RuGeS (Pmn21)
functional: revPBE
calculated widest band gap in the vicinity of the Fermi level: 0.662 eV
calculated ε(lowest unoccupied) − ε(highest occupied): 0.662 eV

Ca3WO6 (calcium tungsten oxide) (No. 14), chlorine substitutional on oxygen (Cl_{O}) (site 3 of 3), 8.33% Cl
functional: DFT-PBEsol
calculated widest band gap in the vicinity of the Fermi level: 2.949 eV
calculated ε(lowest unoccupied) − ε(highest occupied): 0.000 eV
experiment: undoped Ca3WO6 (P21/c): band gap 3.6 eV (powder, diffuse reflectance)

Ga2InN3 (gallium indium nitride) (No. 156), mercury substitutional on indium (Hg_{In}), 1 in 4
functional: DFT (r2SCAN)
calculated widest band gap in the vicinity of the Fermi level: 0.537 eV
calculated ε(lowest unoccupied) − ε(highest occupied): 0.000 eV

TaNbO5 (tantalum niobium oxide) (No. 1)
functional: PBE0
calculated widest band gap in the vicinity of the Fermi level: 4.878 eV
calculated ε(lowest unoccupied) − ε(highest occupied): 4.878 eV

zinc-blende AlAs (F-43m)
functional: hybrid DFT (HSE06)
calculated widest band gap in the vicinity of the Fermi level: 2.118 eV
calculated ε(lowest unoccupied) − ε(highest occupied): 2.118 eV
experiment: band gap 2.2 eV (298 K)

tetragonal PbTiO3 (P4mm), under +2% of biaxial strain in the (001) plane
functional: DFT-PBE
calculated widest band gap in the vicinity of the Fermi level: 1.586 eV
calculated ε(lowest unoccupied) − ε(highest occupied): 1.586 eV

zinc-blende AlP
functional: DFT-PBE
calculated widest band gap in the vicinity of the Fermi level: 1.626 eV
calculated ε(lowest unoccupied) − ε(highest occupied): 1.626 eV
experiment: band gap 2.45 eV (300 K, indirect absorption edge)

ordered AlAs0.5P0.25Sb0.25 (No. 6), neutral aluminum-on-arsenic antisite defect (Al_{As}) (site 1 of 2), 32-atom cell
functional: LAK
calculated widest band gap in the vicinity of the Fermi level: 0.358 eV
calculated ε(lowest unoccupied) − ε(highest occupied): 0.358 eV

Ge2Si5C (No. 82), neutral germanium-on-silicon antisite defect (Ge_{Si}) (next to 1 C), 32-atom cell
functional: HSE06@PBE
calculated widest band gap in the vicinity of the Fermi level: 0.851 eV
calculated ε(lowest unoccupied) − ε(highest occupied): 0.851 eV

Mg2ZnO3 (I4/mmm), under +0.75% of biaxial strain in the (001) plane
functional: HSE06@PBE
calculated widest band gap in the vicinity of the Fermi level: 4.321 eV
calculated ε(lowest unoccupied) − ε(highest occupied): 4.321 eV

GeSb2SeTe3, neutral tellurium-on-selenium antisite defect (Te_{Se}) in a sheet, 28-atom cell
functional: DFT-PBE
calculated widest band gap in the vicinity of the Fermi level: 0.301 eV
calculated ε(lowest unoccupied) − ε(highest occupied): 0.301 eV

MgCdZn4O6 (magnesium cadmium zinc oxide) (No. 25)
functional: r2SCAN+rVV10
calculated widest band gap in the vicinity of the Fermi level: 1.069 eV
calculated ε(lowest unoccupied) − ε(highest occupied): 1.069 eV

willemite-II Si3N4 (No. 220), neutral nitrogen vacancy (V_{N}), 28-atom cell
functional: hybrid DFT (HSE06)
calculated widest band gap in the vicinity of the Fermi level: 2.417 eV
calculated ε(lowest unoccupied) − ε(highest occupied): 0.000 eV
net spin magnetization integrated over the cell: 1 Bohr magnetons
maximum local spin moment: 0.097 Bohr magnetons
experiment: undoped Si3N4 (amorphous): band gap 4.8 eV (photoelectron spectroscopy)

ordered MoSe1.75Te0.25 (No. 156)
functional: DFT (LDA)
calculated widest band gap in the vicinity of the Fermi level: 0.470 eV
calculated ε(lowest unoccupied) − ε(highest occupied): 0.470 eV

Y3C2I (No. 164)
functional: PBE0
calculated widest band gap in the vicinity of the Fermi level: 1.765 eV
calculated ε(lowest unoccupied) − ε(highest occupied): 1.765 eV

BN, neutral boron vacancy (V_{B}) in a sheet, under +1.6% of biaxial strain in its plane, 32-atom cell
functional: DFT-PBE
calculated widest band gap in the vicinity of the Fermi level: 2.974 eV
calculated ε(lowest unoccupied) − ε(highest occupied): 0.153 eV

Ga2Al2SbAs3 (Fmm2), Cd substituting for Al, 1 in 8
functional: AM05
calculated widest band gap in the vicinity of the Fermi level: 0.618 eV
calculated ε(lowest unoccupied) − ε(highest occupied): 0.000 eV

ordered W0.25Mo0.75S1.5Se0.5 (No. 25), neutral sulfur vacancy (V_{S}) (next to 1 Mo and 2 W), 24-atom cell
functional: HSE06@PBE
calculated widest band gap in the vicinity of the Fermi level: 0.765 eV
calculated ε(lowest unoccupied) − ε(highest occupied): 0.765 eV

AlBN2 (No. 156), silicon substitutional on boron (Si_{B}) (site 1 of 4), 8.33% Si
functional: HSEsol
remark: doubtful: the moment doesn't fit the electron count, so bands are partly filled on this k-mesh
calculated widest band gap in the vicinity of the Fermi level: 5.122 eV
calculated ε(lowest unoccupied) − ε(highest occupied): 0.000 eV
net spin magnetization integrated over the cell: 0.555 Bohr magnetons
maximum local spin moment: 0.073 Bohr magnetons

ordered In0.5Ga0.5P0.5As0.5 (No. 160), under -0.75% of biaxial strain in the (0001) plane (on the ordered crystal's own axes)
functional: PBE0@PBE
calculated widest band gap in the vicinity of the Fermi level: 1.424 eV
calculated ε(lowest unoccupied) − ε(highest occupied): 1.424 eV

GaAl2As2Sb (No. 156), neutral gallium-on-aluminum antisite defect (Ga_{Al}) (next to 1 As and 3 Sb), 24-atom cell
functional: DFT (r2SCAN)
calculated widest band gap in the vicinity of the Fermi level: 0.325 eV
calculated ε(lowest unoccupied) − ε(highest occupied): 0.325 eV

rock-salt PbSe (Fm-3m)
functional: optB88-vdW
calculated widest band gap in the vicinity of the Fermi level: 0.478 eV
calculated ε(lowest unoccupied) − ε(highest occupied): 0.478 eV
experiment: band gap 0.27 eV (halite)

GeBi2Sb2Te7 (No. 156), sulfur substitutional on tellurium (S_{Te}) (site 5 of 7), 1 in 21
functional: HSE06@PBE
calculated widest band gap in the vicinity of the Fermi level: 0.401 eV
calculated ε(lowest unoccupied) − ε(highest occupied): 0.401 eV

ordered Sn0.25Si0.75C (No. 156)
functional: hybrid DFT (HSE06)
calculated widest band gap in the vicinity of the Fermi level: 1.913 eV
calculated ε(lowest unoccupied) − ε(highest occupied): 1.913 eV

SiO2 (No. 141), nitrogen substitutional on oxygen (N_{O}), 25% N
functional: hybrid DFT (HSE06)
calculated widest band gap in the vicinity of the Fermi level: 3.747 eV
calculated ε(lowest unoccupied) − ε(highest occupied): 2.483 eV
net spin magnetization integrated over the cell: 1 Bohr magnetons
maximum local spin moment: 0.619 Bohr magnetons
experiment: undoped SiO2 (amorphous, fused silica): band gap 8.9 eV

GaSe (gallium selenide), sheet
functional: DFT (LDA)
calculated widest band gap in the vicinity of the Fermi level: 1.732 eV
calculated ε(lowest unoccupied) − ε(highest occupied): 1.732 eV

polar orthorhombic HfO2 (No. 29), neutral oxygen vacancy (V_{O}) (4-fold site), 24-atom cell
functional: DFT (r2SCAN)
calculated widest band gap in the vicinity of the Fermi level: 2.519 eV
calculated ε(lowest unoccupied) − ε(highest occupied): 1.703 eV
experiment: undoped HfO2 (monoclinic, P21/c): band gap 6.0 eV (approximate)

ordered Sn0.5Si0.5O2 (No. 65), neutral oxygen vacancy (V_{O}) (next to 1 Si and 2 Sn), under +1% of biaxial strain in the (001) plane ({001} on the underlying tetragonal axes), 24-atom cell
functional: DFT-PBEsol
calculated widest band gap in the vicinity of the Fermi level: 2.230 eV
calculated ε(lowest unoccupied) − ε(highest occupied): 2.230 eV

ordered Ge0.25Si0.75O2 (No. 65), neutral germanium-on-silicon antisite defect (Ge_{Si}) (site 2 of 2), 24-atom cell
functional: PBE0@PBE
calculated widest band gap in the vicinity of the Fermi level: 6.737 eV
calculated ε(lowest unoccupied) − ε(highest occupied): 6.737 eV

Ga3PAs2 (No. 156), neutral phosphorus-on-arsenic antisite defect (P_{As}) (site 1 of 2), under -0.75% of biaxial strain in the (0001) plane ({111} on the underlying cubic axes), 24-atom cell
functional: HSE06@PBE
calculated widest band gap in the vicinity of the Fermi level: 1.426 eV
calculated ε(lowest unoccupied) − ε(highest occupied): 1.426 eV

ordered W0.75Mo0.25S0.5Se1.5 (No. 156)
functional: DFT (r2SCAN)
calculated widest band gap in the vicinity of the Fermi level: 0.755 eV
calculated ε(lowest unoccupied) − ε(highest occupied): 0.755 eV

Y4As2S3 (P-6m2)
functional: HSE03
remark: doubtful: the k-points may have missed a band edge, or a crossing of bands
calculated widest band gap in the vicinity of the Fermi level: 0.456 eV
calculated ε(lowest unoccupied) − ε(highest occupied): 0.456 eV